Calculations on GaAl₂V₃O₁₂ in P1̄ with HSE06 hybrid DFT yield a calculated min. direct gap of 4.90 eV, a crystal density of 3.61 g/cm³ and a formation energy with respect to competing phases of 13 meV atom⁻¹.
With r2SCAN+U+rVV10, we obtain for BaMnSc₂S₅ in P2₁/m an atomic volume of 23.1 Å³ per atom.
With r2SCAN+rVV10, we obtain for GaSb in R-3m a magnetic moment per atom of 0.00 μ_B/atom.
Calculations on W2Fe21B6 in Fm-3m with r2SCAN meta-GGA yield a calculated E_gap of 0.00 eV.
Calculations on TbTiTaN4 in P21/c with r2SCAN meta-GGA yield a crystal density of 9.19 g/cm³, a formation energy with respect to competing phases of -3 meV atom⁻¹ and a density of states at the Fermi level of 0.02 per eV per atom.
Calculations on MnRu₃As₈ in P2/m with r2SCAN meta-GGA yield a bulk modulus B of 137 GPa.
With r2SCAN meta-GGA, we obtain for the (011̄1) face of CaMnBeP₂ in P3̄m1 a surface energy γ of 0.81 J/m².
Calculations on MgGa₂GeN₄ in R3m with r2SCAN meta-GGA yield a calculated min. direct gap of 0.91 eV.
With r2SCAN+rVV10, we obtain for NbV₇Te₈ in P3̄m1 a magnetic moment per atom of 0.00 μ_B/atom.
With r2SCAN meta-GGA, we obtain for MnO₂ in Pbcn an atomic volume of 9.0 Å³ per atom. In experiments on MnO2 (P42/mnm), the volume is 9.21 Å³/atom (diffraction).
With r2SCAN meta-GGA, we obtain for Al4Si3 in P-4m2 an atomic volume of 18.8 Å³ per atom.
With r2SCAN meta-GGA, we obtain for Cr₅Si₃ in F222 a magnetic moment per atom of 0.00 μ_B/atom.
With HSE06 hybrid DFT, we obtain for ZnCO₃·5H₂O in P1̄ a calculated min. direct gap of 6.19 eV.
Calculations on Ca₄HfAs₄ in C2/m with r2SCAN meta-GGA yield an atomic volume of 25.7 Å³ per atom.
With r2SCAN meta-GGA, we obtain for MnFe in P4/mmm a maximum on-site magnetic moment of 3.50 μB, a magnetization of 1.15 T, a spin polarization ratio at the Fermi energy (absolute value) of 29 % and an energetic preference for ferromagnetism over the lowest-lying alternative ordering of -117 meV per magnetic atom.
Calculations on NaSr₅Ni₅O₁₅ in C2 with r2SCAN+U yield a crystal density of 5.21 g/cm³ and a formation energy with respect to competing phases of 33 meV atom⁻¹.
With DFT (PBEsol), we obtain for the (011) face of Tl₂SnS₂ in Fddd (remark: perhaps lowered by a distortion) a surface energy γ of 0.20 J/m².
With r2SCAN meta-GGA, we obtain for Ti2Ge3SiF18 in P-1 an atomic volume of 16.8 Å³ per atom.
With r2SCAN+U, we obtain for Cu₅FeSc₄Ga₂O₁₃ in P6̄m2 a maximum on-site magnetic moment of 3.69 μB, a magnetization of 0.00 T and an energetic preference for ferromagnetism over the lowest-lying alternative ordering of -296 meV per magnetic atom.
With r2SCAN meta-GGA, we obtain for FeGaAl in Cm a magnetic moment per atom of 0.00 μ_B/atom.
Calculations on LuNbO₃ in Ima2 with r2SCAN meta-GGA yield a crystal density of 8.61 g/cm³, a formation energy with respect to competing phases of -44 meV atom⁻¹ and an E_coh per atom of 7.15 eV atom⁻¹.
Calculations on Fe₃Ni₃Sb₄ in P2/m with r2SCAN+rVV10 yield a ΔHf of -0.15 eV atom⁻¹.
Calculations on the (10-13) surface of Sc2Au4ZnAl in P-3m1 with r2SCAN meta-GGA yield a surface energy γ of 1.37 J/m².
With r2SCAN meta-GGA, we obtain for Mn₃Ir in I4/mmm a ΔHf of -0.35 eV atom⁻¹.
Calculations on Zn₂Ga₃Ge₅ in P4̄2m with r2SCAN meta-GGA yield a calculated E_gap of 0.00 eV.
Calculations on γ-CuBr with r2SCAN meta-GGA yield a crystal density of 5.28 g/cm³, a formation energy with respect to competing phases of 48 meV atom⁻¹ and an E_coh per atom of 2.94 eV atom⁻¹. Experimentally, it has a density of 5.17 g/cm³ (zincblende) and a cohesive energy of 132.8 kcal/mol.
Calculations on Mg₇Zn₂Fe₂₁O₃₉N in Cm with r2SCAN meta-GGA yield a ΔHf of -1.86 eV atom⁻¹.
With r2SCAN meta-GGA, we obtain for HfMnZn₂ in P6₃mc a ΔHf of -0.23 eV atom⁻¹.
Calculations on CoRuO₂(BO₃) in P2₁/c with r2SCAN+U yield an atomic volume of 9.7 Å³ per atom.
With r2SCAN+rVV10, we obtain for Co2Au2Se5 in P2/m a crystal density of 8.40 g/cm³, a formation energy with respect to competing phases of 77 meV atom⁻¹, an E_coh per atom of 3.64 eV atom⁻¹ and a density of states at the Fermi level of 0.22 per eV per atom.
With PBEsol+DMFT at 600 K with J = 0.1 eV and a fixed double counting, we obtain for Pd₂NiIn in Fm3̄m (j: 0.1, double counting: fixed, kelvin: 600) a spectral weight on magnetic ions normalised to the total at the poorer edge of the DMFT energy gap, assigned 0 if there is no gap or a broad band sets it of 0.00 %.
With r2SCAN+rVV10, we obtain for LaBiRuO₅ in Pnma a ΔHf of -1.97 eV atom⁻¹.